First-principles data

1T-hafnium diselenide (space group #164) (-0.8% uniaxial strain parallel to [1-100]) was studied in vdW-DF3-opt1, where its volume equals 24.4 Å^3/atom. Within DFT (LDA), MgBeGe2P4 (space group #82) (-2.4% isotropic strain within the (001) plane) is found to have a computed E_g^dir of 1.188 eV. Measurements on Bi2Se2Te (R-3m) find a volume of 29.43 Å³/atom (diffraction). Within rVV10, Bi2Se2Te (space group C2/m) is found to have a volume of 31.9 Å^3/atom. Within hybrid DFT (HSE06), Ba2YZrO6 (space group #12) (+1.2% isotropic strain within the (001) plane) is found to have a computed band-gap energy of 0.00 eV. Ga2AlBP4 (space group #38) (-1.5% uniaxial strain parallel to [010]) was studied in DFT-PBEsol (remark: doubtful), where its static k value equals 12.1. BaNbRhAs2 (space group #119) was studied in DFT (r2SCAN), where its c-axis resistivity–mean free path product equals 57.24 10⁻¹⁶ Ω m². Within DFT-PBEsol, scandium tantalate (space group #65) is found to have a transverse elastic wave velocity in the polycrystal of 3.759 km/s and a Debye temperature from elastic wave velocities of 549.0 K. SrCaF2Br2 (space group #2) was studied in DFT-PBEsol, where its static k value equals 6.7. LaYAg2Te4 (space group #4) was studied in hybrid DFT (HSE06), where its calculated density equals 6.267 g/cm3, its average nearest-neighbor distance equals 2.935 Å, its a equals 4.709 Å, its b lattice parameter equals 14.87 Å, its c equals 7.219 Å and its conventional-cell β equals 90.41 degrees. In experiments on unstrained Al2CO (wurtzite, P63mc), the density is 3.09 g/cm³ (X-ray density). aluminum monoxycarbide (space group #115) (-1% isotropic strain within the (001) plane) was studied in DFT (r2SCAN), where its a equals 3.240 Å, its c equals 4.191 Å, its calculated density equals 3.095 g/cm3, its average nearest-neighbor distance equals 1.917 Å, its shortest bond length from O to its first coordination sphere equals 1.955 Å and its maximum distance from O to its first-shell neighbors equals 1.955 Å. In the lab, unstrained BaNiO3 (P63/mmc) shows a volume of 13.20 Å³/atom (diffraction). Within DFT (r2SCAN), 2H-BaNiO3 (space group P63/mmc) (-1.5% biaxial strain in the (10-10) plane) is found to have a volume of 12.9 Å^3/atom. ReSeTe (space group #6) was studied in LAK, where its electronic DOS in a window of about ±0.2 eV centered on the Fermi energy equals 0.248 states/eV per atom. NbMoN (space group #129) (-1% isotropic strain within the (001) plane) was studied in DFT (LDA), where its computed band-gap energy equals 0.00 eV. Ga7AlN5As3 (space group P3m1) was studied in hybrid DFT (HSE06), where its electronic DOS in a window of about ±0.4 eV centered on the Fermi energy equals 0.056 states/eV per atom. Within DFT (LDA), Sn2Pb2STe2Se (space group #6) is found to have a hole conductivity effective mass (directional harmonic mean) of 0.284 m_0. Within SevenNet-l3i5 (machine-learned potential), ScCo2BSi (space group #107) is found to have a lowest ω_opt(Γ) (< 0 if imaginary) of 177.9 cm^-1.